Simulation summary

Compound & Symmetry & System & Theory & Remark & Result & measured \\
\hline
ordered Mg$_{0.5}$Hg$_{0.25}$Zn$_{0.25}$Te & P$\bar{4}$m2, tetragonal & - & DSH & - & calculated widest band gap in the vicinity of the Fermi level 2.243 eV; calculated ε(lowest unoccupied) − ε(highest occupied) 2.243 eV & - \\
Zn4SeTe3 & P3m1 & Al substituting for Zn (site 2 of 4), 2.78% Al & HSE06 hybrid DFT & - & calculated widest band gap in the vicinity of the Fermi level 1.384 eV; calculated ε(lowest unoccupied) − ε(highest occupied) 0.000 eV & - \\
B1 ZnO & - & neutral V$_{O}$, 32-atom cell & HSE06 hybrid DFT & - & calculated widest band gap in the vicinity of the Fermi level 2.277 eV; calculated ε(lowest unoccupied) − ε(highest occupied) 2.277 eV & undoped ZnO (wurtzite, P63mc): band gap 3.37 eV \\
ordered Sn$_{0.125}$Ge$_{0.125}$Si$_{0.75}$ & Amm2, orthorhombic & C$_{Ge}$, 1 in 4 & HSE06 hybrid DFT & - & calculated widest band gap in the vicinity of the Fermi level 0.355 eV; calculated ε(lowest unoccupied) − ε(highest occupied) 0.355 eV & - \\
Zn$_3$V$_2$O$_8$ & Cmce, orthorhombic & - & r2SCAN meta-GGA & - & calculated widest band gap in the vicinity of the Fermi level 3.065 eV; calculated ε(lowest unoccupied) − ε(highest occupied) 3.065 eV & band gap 2.96 eV (powder, UV-vis absorption edge with integrating sphere) \\
HfZr2S6 & - & Ta substituting for Hf in a sheet, 1 in 4 & GGA-PBEsol & - & calculated widest band gap in the vicinity of the Fermi level 0.829 eV; calculated ε(lowest unoccupied) − ε(highest occupied) 0.000 eV & - \\
K$_2$HgSeTe & P2$_1$/m, monoclinic & - & DD-r2SCANH & - & calculated widest band gap in the vicinity of the Fermi level 2.058 eV; calculated ε(lowest unoccupied) − ε(highest occupied) 2.058 eV & - \\
In$_4$GaAlN$_6$ & R3, rhombohedral & - & r2SCAN+D3(BJ) & - & calculated widest band gap in the vicinity of the Fermi level 0.800 eV; calculated ε(lowest unoccupied) − ε(highest occupied) 0.800 eV & - \\
MgZn$_5$S$_5$Se & P3m1, trigonal & neutral Se$_{S}$ (site 5 of 5), 48-atom cell & HISS & - & calculated widest band gap in the vicinity of the Fermi level 3.196 eV; calculated ε(lowest unoccupied) − ε(highest occupied) 3.196 eV & - \\
LuScS2Br2 & - & I substituting for Br (next to 2 Lu) in a sheet, 1 in 12 & r2SCAN meta-GGA & - & calculated widest band gap in the vicinity of the Fermi level 2.607 eV; calculated ε(lowest unoccupied) − ε(highest occupied) 2.607 eV & - \\
CdZn$_6$Se$_7$ & R3m, rhombohedral & - & HSE06 hybrid DFT & - & calculated widest band gap in the vicinity of the Fermi level 1.954 eV; calculated ε(lowest unoccupied) − ε(highest occupied) 1.954 eV & - \\
AgAlGeSe4 & I-4 & neutral Ag-on-Se antisite, 35-atom cell & GGA-PBEsol & - & calculated widest band gap in the vicinity of the Fermi level 0.631 eV; calculated ε(lowest unoccupied) − ε(highest occupied) 0.000 eV & undoped AgAlGeSe4 (phase not stated): band gap 2.02 eV \\
Ag$_2$CdSiS$_4$ & Pmn2$_1$, orthorhombic & Bi$_{S}$ (site 1 of 3), 1 in 16 & PBE0 & - & calculated widest band gap in the vicinity of the Fermi level 1.495 eV; calculated ε(lowest unoccupied) − ε(highest occupied) 1.495 eV; net μ$_{spin}$ per cell 1 μ_B; largest single-site spin moment (m$_{max}$) 0.270 μ_B & undoped Ag2CdSiS4 (Pmn21): band gap 2.56 eV (powder, diffuse reflectance) \\
ScTeI & P3m1, trigonal & neutral Te$_{I}$, 27-atom cell & vdW-DF-C09 & - & calculated widest band gap in the vicinity of the Fermi level 1.076 eV; calculated ε(lowest unoccupied) − ε(highest occupied) 0.000 eV & - \\
orthorhombic perovskite YGaO$_3$ & - & - & r2SCAN+D3(BJ) & - & calculated widest band gap in the vicinity of the Fermi level 4.808 eV; calculated ε(lowest unoccupied) − ε(highest occupied) 4.808 eV & - \\
CaCu2SiS4 & I-42m & neutral Si vacancy, 32-atom cell & DD-r2SCANH & - & calculated widest band gap in the vicinity of the Fermi level 1.908 eV; net μ$_{spin}$ per cell 3.998 μ_B; largest single-site spin moment (m$_{max}$) 0.263 μ_B & - \\
ordered BaZr$_{0.5}$Ti$_{0.5}$O$_3$ & P4mm, tetragonal & - & MVS & - & calculated widest band gap in the vicinity of the Fermi level 2.944 eV; calculated ε(lowest unoccupied) − ε(highest occupied) 2.944 eV & BaZr0.5Ti0.5O3 (alloy, Pm-3m): band gap 3.3 eV (diffuse reflectance) \\
CuAlTe2 & I-42d & P substituting for Cu, 1 in 8 & PBE0-1/3 & doubtful & calculated widest band gap in the vicinity of the Fermi level 1.517 eV; calculated ε(lowest unoccupied) − ε(highest occupied) 1.517 eV & undoped CuAlTe2 (chalcopyrite, I-42d): band gap 2.06 eV (300 K) \\
wurtzite InN & - & Y$_{In}$, 1 in 24 & HSE06 hybrid DFT & - & calculated widest band gap in the vicinity of the Fermi level 0.912 eV; calculated ε(lowest unoccupied) − ε(highest occupied) 0.912 eV & undoped InN (wurtzite, P63mc): band gap 0.7 eV (298 K, approximate) \\
GeSiO4 & I-4 & - & GW (G0W0 from r2SCAN) & - & calculated widest band gap in the vicinity of the Fermi level 8.194 eV; calculated ε(lowest unoccupied) − ε(highest occupied) 8.194 eV & - \\
Tl$_3$TaS$_4$ & I$\bar{4}$3m, cubic & - & evGW0@r2SCAN & - & calculated widest band gap in the vicinity of the Fermi level 3.585 eV; calculated ε(lowest unoccupied) − ε(highest occupied) 3.585 eV & optical gap 2.6 eV (optical transmittance edge) \\
ZrSe$_2$ & P6$_3$/mmc, hexagonal & - & HSE06+D3(BJ) & - & calculated widest band gap in the vicinity of the Fermi level 0.501 eV; calculated ε(lowest unoccupied) − ε(highest occupied) 0.501 eV & ZrSe2 (1T, P-3m1): band gap 1.1 eV \\
BeP$_2$ & C2/c, monoclinic & Cl$_{Be}$ (site 2 of 2), 1 in 8 & HSE06 hybrid DFT & - & calculated widest band gap in the vicinity of the Fermi level 1.427 eV; calculated ε(lowest unoccupied) − ε(highest occupied) 0.000 eV & - \\
Ga$_2$AlPSb$_2$ & Cm, monoclinic & Ge$_{Sb}$, 1 in 10 & HLE16 & - & calculated widest band gap in the vicinity of the Fermi level 0.860 eV; calculated ε(lowest unoccupied) − ε(highest occupied) 0.000 eV & - \\
Pb8S5SeTe2 & P2/m & - & r2SCAN+rVV10 & - & calculated widest band gap in the vicinity of the Fermi level 0.379 eV; calculated ε(lowest unoccupied) − ε(highest occupied) 0.379 eV & - \\
K2TlGaF6 & R-3 & Br substituting for F, 1 in 18 & TPSSh & - & calculated widest band gap in the vicinity of the Fermi level 5.491 eV; calculated ε(lowest unoccupied) − ε(highest occupied) 5.491 eV & - \\
AgS$_2$ & P2/c, monoclinic & neutral O$_{i}$, 24-atom cell & mTASK & - & calculated widest band gap in the vicinity of the Fermi level 1.636 eV; calculated ε(lowest unoccupied) − ε(highest occupied) 0.000 eV & - \\
SrCuAs & I41md & - & HSE06 hybrid DFT & - & calculated widest band gap in the vicinity of the Fermi level 0.624 eV; calculated ε(lowest unoccupied) − ε(highest occupied) 0.624 eV & - \\
Pb$_5$CdSe$_3$Te$_3$ & Pmm2, orthorhombic & - & GGA-PBEsol & - & calculated widest band gap in the vicinity of the Fermi level 0.219 eV; calculated ε(lowest unoccupied) − ε(highest occupied) 0.219 eV & - \\
In$_4$Ga$_3$P$_7$ & R3m, rhombohedral & - & AK13 & - & calculated widest band gap in the vicinity of the Fermi level 1.569 eV; calculated ε(lowest unoccupied) − ε(highest occupied) 1.569 eV & - \\
ordered Mg$_{0.25}$Cd$_{0.5}$Hg$_{0.25}$Te & Pm, monoclinic & neutral Mg$_{i}$, 32-atom cell & HSE06 hybrid DFT & - & calculated widest band gap in the vicinity of the Fermi level 1.079 eV; calculated ε(lowest unoccupied) − ε(highest occupied) 1.079 eV & - \\
CdS & Cm, monoclinic & P$_{S}$ (site 4 of 6), 1 in 24 & HSE06 hybrid DFT & doubtful: the cells may be in different spin or electronic states, so their differences needn't come from the stated change & calculated widest band gap in the vicinity of the Fermi level 1.683 eV; net μ$_{spin}$ per cell 0.000 μ_B; largest single-site spin moment (m$_{max}$) 0.000 μ_B & undoped CdS (hexagonal (greenockite)): band gap 2.42 eV (direct) \\